Compound & Symmetry & Case & Method & Remark & Result & observed \\
\hline
PbHgSe₂ & - & isolated sheet, strained -1.5% along both in-plane axes & DFT (LDA) & doubtful & electron affinity (EA) 5.01 eV & - \\
ZrSeTe & - & isolated sheet, uniaxial strain of +1.6% in the sheet plane, transverse to the shortest primitive vector, no Poisson relaxation & PET-OMat-S (machine-learned potential) & - & strain energy per atom 1.541 meV per atom; 2D uniaxial stress σ (positive in tension) 0.700 N/m & - \\
VTaMoC₃ & P3m1 & - & SevenNet-l3i5 (machine-learned potential) & - & elastic stiffness c44 141.0 GPa & - \\
ZrTi₃O₈ & Cmmm & under +4.5% shear between [100] and [010] & r2SCAN+D3(BJ)-ATM & - & electron effective mass m* 1.03 m₀ & - \\
AlP & F-43m & on the lattice of AlAs & MACE-MPA-0+D3(BJ) (machine-learned potential) & - & longitudinal wave speed c_L in a polycrystal 7.622 km/s; v_t (polycrystal) 4.603 km/s; Θ_D (elastic) 534.5 K & unstrained AlP (F-43m): Debye temperature = 687 K (300 K) \\
NbWS4 & - & sheet, +1% biaxial strain in its plane & DFT-PBEsol & - & density of states within about 0.2 eV of the Fermi energy 0.428 states/eV per atom; strain energy per atom 2.810 meV per atom; mean in-plane 2D stress (positive = tensile) 1.579 N/m & - \\
PdNi & P-3m1 & - & DFT-PBE & - & net magnetization 0.49 μB/atom & - \\
Hg2Co2OF6 & I41/amd & - & PBE+U & - & lattice parameter a 7.526 Å; lattice constant c 10.54 Å & - \\
HfSiO4 & Cmmm & on the lattice of GeSiO4 & DFT-PBE & - & mean nearest-neighbour (NN) spacing 1.766 Å; ⟨d_NN⟩ (Hf site, 6-fold coordination) 1.973 Å & - \\
HfZrNb₃CN₄ & Imm2 & ε_biax = -2% in the (001) plane & DFT-PBE & - & average volume per atom 11.2 A^3/atom & - \\
ScSnGeSbSe5 & P3m1 & +2% biaxial strain in the (0001) plane & rVV10 & - & lattice parameter a 4.155 Å; lattice constant c 16.15 Å; volumetric mass density 5.178 g/cm³; mean nearest-neighbour (NN) spacing 2.840 Å; shortest bond length from Ge to its first coordination sphere 2.832 Å; largest Ge–ligand distance in the first coordination shell 2.990 Å & - \\
4H-carborundum & - & ε_biax = +3% in the (0001) plane & DFT-PBE & - & static relative permittivity 10.9 & unstrained SiC (4H, P63mc): static permittivity = 9.66 (300 K) \\
NaSc₂CuO₄ & C2/m & - & SevenNet-0 (machine-learned potential) & - & K_0 76 GPa & - \\
scheelite-type hafnium germanate & - & under uniaxial strain of +0.75% in the [110] direction & DFT-PBE & without LO-TO splitting & highest Γ-point phonon frequency 745 cm-1 & - \\
WMo₃Se₈ & P-6m2 & (0001)-plane biaxial strain: +1.5%, cell clamped out of plane & rev-vdW-DF2 & - & mean nearest-neighbour (NN) spacing 2.552 Å; shortest bond length from Mo to its first coordination sphere 2.550 Å; largest Mo–ligand distance in the first coordination shell 2.550 Å & - \\
Sn₂Si₃Ge₄C & P3m1 & pressure: 8 GPa & GFN1-xTB (tight binding) & - & average volume per atom 20.4 A^3/atom & - \\
tungsten(IV) selenide (WSe₂) & P6₃/mmc & at the lattice parameters of WS₂ & HSE06@PBE & - & calculated E_gap 1.02 eV & unstrained WSe2 (layer-type, P63/mmc): band gap = 1.2 eV \\
cubic indium mononitride & - & under uniaxial strain of -1% in the [111] direction & DFT-PBE & without LO-TO splitting & highest Γ-point phonon frequency 442 cm-1 & InN (F-43m): highest zone-centre phonon = 457 cm⁻¹ (film, Raman scattering) \\
magnesium metagermanate (MgGeO₃) & Cm & at the lattice parameters of MgSiO₃ & DFT-PBE & - & calculated E_gap 0.25 eV & unstrained MgGeO3 (Pbca): optical gap = 5.68 eV (polycrystal, 295 K, diffuse reflectance) \\
InGaAl₂P₄ & Pm & Pm site ordering, fraction of unlike pairs = 46% & GFN1-xTB (tight binding) & - & average volume per atom 22.7 A^3/atom & - \\
SiSn & P63mc & +1% biaxial strain in the (0001) plane & DFT-HSE06 & - & calculated E_gap 0.52 eV & - \\
Mo12Pt2AgAl & P2/m & - & DFT-PBE & - & lattice parameter a 7.077 Å; unit-cell parameter b 5.015 Å; lattice constant c 7.086 Å; volumetric mass density 11.07 g/cm³; mean nearest-neighbour (NN) spacing 2.548 Å; ∠(a, c) of the conventional cell 90.16 deg & - \\
ZrTi₃Si₂Ge₂ & Pmm2 & - & WC & - & average volume per atom 16.0 A^3/atom & - \\
GeSiN₂ & R3m & ε_biax = -1% in the (0001) plane & PBE+D3(BJ) & - & average volume per atom 12.9 A^3/atom & - \\
kalsilite (KAlSiO₄) & P6₃ & ε_biax = -1% in the (0001) plane & HSE06@PBE & - & calculated min. direct gap 6.498 eV & - \\
AlB5As6 & Pm & +3% biaxial strain in the (100) plane & rev-vdW-DF2 & - & strain energy per atom 22.25 meV per atom; average in-plane stress (tensile positive) 7.365 GPa & - \\
Sn₂ZrS₅Se & P3m1 & at the lattice parameters of Sn₂PtS₅Se & GLLB-SC & - & calculated min. direct gap 1.838 eV & - \\
Cd5Zn2O7 & C2/m & - & WC & - & calculated E_gap 0.00 eV & - \\
2H-zinc(II) sulfide & - & from an initial WZ structure & DFT-HSE06 & - & calculated E_gap 3.46 eV & band gap = 3.91 eV (2H, 2 K, gap at Gamma) \\
Li₂BiNbO₆ & R3 & - & DFT-PBEsol & doubtful & hole conductivity effective mass (directional harmonic mean) 2.218 m₀ & - \\
cubic hafnium dioxide & - & - & DFT-PBE & doubtful & lowest Γ-point phonon frequency excluding acoustic modes (imaginary reported as negative) 239.0 cm-1 & - \\
Ta₃CN₂ & C2/m & uniaxial [100] strain of +1%, laterally clamped & optB88-vdW & - & density of states within about 0.4 eV of the Fermi energy 0.363 states/eV per atom & - \\